In4NP2As (R3m, #160); PET-OMat-S+D3(BJ) (machine-learned potential); average volume per atom 23.7 Å³ per atom
MnP-type PdSi; WC; average volume per atom 14.8 Å³ per atom; vs expt.: volume = 14.51 Å³/atom (diffraction)
BeZn3S4 (P-43m, #215); PBE+U; average volume per atom 18.7 Å³ per atom
ordered BaZr0.5Ti0.5O3 (Pmm2, #25); SevenNet-0 (machine-learned potential); average volume per atom 14.5 Å³ per atom
Mn2Fe2Ni7Pt5 (I-42m, #121); PBE; average volume per atom 13.0 Å³ per atom
NaCl-type GdSb; LDA; average volume per atom 28.6 Å³ per atom; vs expt.: volume = 30.04 Å³/atom (diffraction)
Ge3ZnO4 (Cmmm, #65); MACE-MPA-0 (machine-learned potential); average volume per atom 12.9 Å³ per atom
Nb2SC MAX phase; PBEsol; average volume per atom 13.3 Å³ per atom
ordered Sn0.5Ge0.5 (P6_3mc, #186); PET-OMat-S (machine-learned potential); average volume per atom 30.1 Å³ per atom
ordered Sn0.25Ge0.75O2 (C2, #5); r2SCAN; average volume per atom 15.3 Å³ per atom
LiBiO3 (R-3c, #167); AM05; average volume per atom 12.6 Å³ per atom
α-PbO2-type GeO2; PBE; average volume per atom 9.5 Å³ per atom; vs expt.: GeO2 (P42/mnm): volume = 9.21 Å³/atom (diffraction)